(111) cubic Ag$_{2}$O surface in #224, 11.1 Å film; DFT (PBE); E$_{vac}$ − E$_{CBM}$ 4.72 eV
(11-20) SiC surface in #156, 9.3 Å film; DFT (PBEsol); work function Φ 4.84 eV [experiment: SiC (phase not stated): work function = 3.5 eV (effective Richardson value, thermionic emission)]
NiB, (001) film, about 9 Å thick, with Al for the outermost B; DFT (PBEsol); average nearest-neighbor distance 2.016 Å; thickness t measured between outermost atomic centres 9.028 Å; substituent–host nearest-neighbor distance in the film 2.304 Å
(100) Ga$_{2}$AlAsSb$_{2}$ surface in #44, 4.3 Å film; DFT (PBE); E$_{vac}$ − E$_{CBM}$ 4.09 eV
Nb$_{2}$Mo$_{2}$SSe$_{7}$ in #156; rev-vdW-DF2; electronic DOS in a window of about ±0.4 eV centered on the Fermi energy 0.392 states/eV per atom
C40 CrSi$_{2}$; HSE06 hybrid DFT; calculated E$_{gap}$ 1.40 eV [experiment: band gap = 0.35 eV (C40 hexagonal, indirect)]
Nb2WCN2 in P3m1, neutral Nb-site vacancy (next to 3 C and 3 N), supercell size: 24 atoms; RPBE; electronic DOS in a window of about ±0.4 eV centered on the Fermi energy 0.220 states/eV per atom
(110) EuSrO$_{2}$ surface in #123, 7.7 Å film; DFT (PBE); average nearest-neighbor distance 2.501 Å; film thickness measured between the outermost atomic centers 5.261 Å; shortest interatomic distance 2.407 Å
Cu2GaBS4 in I-4, (100) surface, 12.7 Å film; DFT (PBE); ionisation energy 5.47 eV
Al$_{5}$Ga$_{3}$C$_{2}$O$_{8}$ in #1; DFT (PBEsol); ΔE$_{mix}$ vs. Cmc21 Al$_{4}$CO$_{4}$ and Cmc21 Ga$_{4}$CO$_{4}$ 2.102 meV/atom
InGaZnO$_{4}$ in #160, Si replacing Ga (SiGa), 25% Si; DFT (PBE); unit-cell parameter a 3.366 Å; c 25.97 Å; average nearest-neighbor distance at the 5-coordinate dopant site 1.780 Å; relative change in volume per atom -0.389 %
AlIn$_{2}$GaP$_{4}$ in #111; DFT (PBE); mean atomic volume 23.5 Å³ per atom
NiBr$_{2}$ in #166, In replacing Ni (InNi), 8.33% In; vdW-DF; cell spin magnetic moment 21 μB; largest local spin magnetic moment μ$_{spin}$ 1.363 μB
(010) GeSi$_{3}$O$_{8}$ surface in #65, 9.1 Å film; HSE06@PBE; ionisation energy 8.93 eV
Pt$_{2}$PBr in #160, 2D slab, 3 layers; PBE+rVV10L (remark: doubtful); E$_{vac}$ − E$_{CBM}$ 5.46 eV
zinc-blende ZnS in F-43m, (110) surface, 3.8 Å film; HSE06@PBE; calculated E$_{gap}$ 3.99 eV [experiment: bulk ZnS (sphalerite, F-43m): band gap = 3.6 eV]
SnSiC$_{2}$ in #156; DFT (PBE); unit-cell parameter a 3.349 Å; c 16.52 Å
GaAlSbP in #8; HSE06 hybrid DFT; calculated E$_{gap}$ 1.21 eV
Cd3SSeTe in P3m1, I replacing S (site 1 of 2), 25% I substitution; DFT (PBE); unit-cell parameter a 4.471 Å; c 22.24 Å; average nearest-neighbor distance at the 4-coordinate dopant site 3.110 Å; relative change in volume per atom 4.909 %
(010) Ba$_{3}$Al$_{2}$Si$_{2}$ surface in #71, 12.8 Å film; vdW-DF-cx (remark: doubtful: it includes the strain energy of another functional's geometry); specific surface energy 1.05 J m⁻²
W$_{4}$Se$_{5}$S$_{3}$ in #8, neutral vacancy on the S sublattice (VS) (site 3 of 3), 24-atom cell; PBE+D3(BJ); average outward relaxation of the first-neighbor shell around the defect -0.051 Å; displacement d$_{max}$ of the most displaced host atom 0.095 Å
ZrMoS$_{4}$ in #187, Se replacing S (SeS) (next to 3 Mo), 1 in 16; DFT-LDA (remark: doubtful); electronic DOS in a window of about ±0.4 eV centered on the Fermi energy 0.199 states/eV per atom
NbMoSe$_{4}$ in #8; PBE+D3(BJ); mean atomic volume 20.1 Å³ per atom
B2 PdCu in Pm-3m, (110) surface, 6.3 Å film; DFT-LDA (remark: doubtful: it includes the strain energy of another functional's geometry); specific surface energy 1.95 J m⁻²
HfZr2C3 in Immm; DFT-LDA; electronic DOS in a window of about ±0.4 eV centered on the Fermi energy 0.160 states/eV per atom
(11-20) Ga$_{2}$Al$_{3}$As$_{5}$ surface in #160, 8.1 Å film; DFT (PBE); ionisation energy 5.19 eV
(0001) β-Sn$_{3}$N$_{4}$ surface, 6.9 Å film; r2SCAN meta-GGA; ionisation energy 6.06 eV [experiment: Sn3N4 (Fd-3m): ionisation energy = 5.9 eV (film)]
PtS$_{2}$ in #164, 2D slab, 1 layer; PBE+D3(BJ); cleavage energy E$_{cl}$ 0.57 J m⁻²
ScAlO$_{3}$ in #161; r2SCAN meta-GGA; formation energy -3.58 eV atom⁻¹
In2SeS in Cm; PBE+D3(BJ); mean atomic volume 27.8 Å³ per atom
Cd$_{6}$Te$_{5}$Se in #157; DFT (PBE) (remark: without LO-TO splitting); highest phonon wavenumber at q = 0 (without LO–TO splitting) 161 1/cm
(100) BaAl$_{2}$Te$_{4}$ surface in #97, 8.5 Å film; HSE06 hybrid DFT; calculated E$_{gap}$ 2.86 eV